Simulation summary

According to r²SCAN, tetragonal Cs2Rb2Cl3Br [No. 99] (under biaxial strain of -0.8% in the (100) plane) has a mean high-frequency relative permittivity of 2.612. At the GGA-PBE level, cubic BaCaHfTiO6 [No. 216] (at the lattice parameters of BaSrHfTiO6) shows a mean high-frequency relative permittivity of 5.376. According to GGA-PBEsol, orthorhombic Sr3ZrSn2O9 [No. 25] has a mean high-frequency relative permittivity of 4.399 and a static refractive index n(0) averaged over directions of 2.097. According to PBE+D3(BJ), hexagonal NaI [No. 194] has a mean high-frequency relative permittivity of 2.858, a static refractive index n(0) averaged over directions of 1.691 and a birefringence (ne − no) of 0.073. Experiment gives NaI (Fm-3m) a refractive index of 1.774 (powder, at 589 nm, grain immersion in white light). Experiment gives NaI (NaCl structure, Fm-3m) an electronic permittivity of 2.91 (square of refractive index).